Task: estimate the r²SCAN+U result for monoclinic nickel pyrovanadate in C2/m, No. 12.
Answer: cell volume per atom 11.8 A^3/atom
In experiments on Ni2V2O7 (P21/c), the volume is 11.33 Å³/atom (diffraction).

Task: estimate the r2SCAN meta-GGA result for orthorhombic Y3ScO6 in Cmc21, No. 36 (at a temperature of 600 K).
Answer: κL ∥ a (within one 100 nm grain) 2.0 W/(m·K), b-axis κph within one 100 nm crystallite 1.9 W/(m·K) and phonon thermal conductivity in the c direction inside one 100 nm grain 2.6 W/(m·K)

Q: What does r2SCAN meta-GGA give for BiAlCrO6 in P42nm (at 300 K)?
A: The percentage ratio of third-order to harmonic forces under classical thermal sampling is 13, the four-phonon scattering as a percentage of all scattering of heat-carrying phonons is 3 and the coherence contribution to lattice thermal conductivity in percent is 5.

Q: What does PBEsol+SOC give for La5Sb3Br in P63/mcm?
A: The phonon cutoff energy is 23 meV.

Task: estimate the r²SCAN+rVV10 and r²SCAN result for triclinic C4H12BKO12Sr in P1, No. 1.
Answer: largest longitudinal component of the piezoelectric stress tensor in any direction 0.29 C m⁻², maximum longitudinal piezoelectric strain coefficient 10.8 pC/N, largest shear component of the piezoelectric strain tensor 23.6 pC/N, absolute value of the hydrostatic piezoelectric charge coefficient 2.5 pC/N, longitudinal piezoelectric g constant maximised over direction 195 mV m/N and largest squared thickness coupling factor 2.9 %

Task: estimate the r²SCAN+rVV10 result for monoclinic Fe2TaTe3 in P21/m, No. 11 (at a temperature of 600 K) (remark: metallic, and in good metals electrons carry most of the heat; the lattice part leaves out scattering by electrons, so may be too high).
Answer: κL ∥ a (within one 100 nm grain) 0.51 W/(m·K), b-axis κph within one 100 nm crystallite 1.5 W/(m·K) and phonon thermal conductivity in the c direction inside one 100 nm grain 0.85 W/(m·K)

Task: estimate the r2SCAN meta-GGA result for orthorhombic MgTe2O5 in Pbcn, No. 60.
Answer: 1D u_rms(Mg) at 0 K 0.052 angstrom, 1D u_rms(Te) at 0 K 0.034 angstrom and 1D u_rms(O) at 0 K 0.063 angstrom

Task: estimate the r²SCAN+U result for Ba3MnTa2O9 in P-3m1.
Answer: rms thermal displacement of Ba atoms parallel to c at 298 K 0.080 angstrom, rms displacement of Ba perpendicular to c at 298 K 0.080 angstrom, rms thermal displacement of Mn atoms parallel to c at 298 K 0.071 angstrom, rms displacement of Mn perpendicular to c at 298 K 0.071 angstrom, rms thermal displacement of Ta atoms parallel to c at 298 K 0.053 angstrom and rms displacement of Ta perpendicular to c at 298 K 0.056 angstrom